DFT results

Mo2GaC MAX phase (ε_[1-100] = -2%, uniaxial) was studied in PET-OMat-S (machine-learned potential), where its cell volume per atom equals 13.3 Å³/atom.
Experiment gives Ti2Sn (P63/mmc) at ambient pressure a volume of 17.81 Å³/atom (diffraction). Ti2Sn in P6_3/mmc, no. 194 (external pressure of 12 GPa) was studied in PET-MAD-S 1.6 (machine-learned potential), where its cell volume per atom equals 16.6 Å³/atom.
B19 VPt was studied in r²SCAN (remark: without LO-TO splitting), where its top zone-centre optical mode equals 257 cm^-1.
Rb2TaMnF6 in Fm-3m, no. 225 was studied in MACE-MPA-0 (machine-learned potential) (remark: without LO-TO splitting), where its top zone-centre optical mode equals 382 cm^-1.
Within GW (G₀W₀@r2SCAN), BaAg2GeSSe3 in P1 (+2% uniaxial strain along [100], other dimensions held) is found to have a calculated band gap of 1.32 eV.
Within DFT-LDA, ordered Cs0.5Rb0.5BrF in I4mm, no. 107 is found to have a calculated band gap of 2.17 eV.
CsGeSb in P3m1 was studied in WC, where its formation energy from the elements equals -0.37 eV/atom.
Within GGA-PBEsol, Ca2RhPt3 in R-3m, no. 166 is found to have a formation energy from the elements of -0.82 eV/atom.
Within r2SCAN+SOC, AuCu4Sb in F-43m, no. 216 is found to have an electronic density of states near the Fermi level (within about 0.2 eV) of 0.207 states/eV per atom.
Au2CuSi in P4/mmm was studied in HSE, where its calculated band gap equals 0.00 eV.
Within DFT-LDA, TaReSi in P-62m is found to have a cell volume per atom of 14.5 Å³/atom.
Pd4Cu in I4/mmm, no. 139 was studied in HSE, where its cell volume per atom equals 14.4 Å³/atom.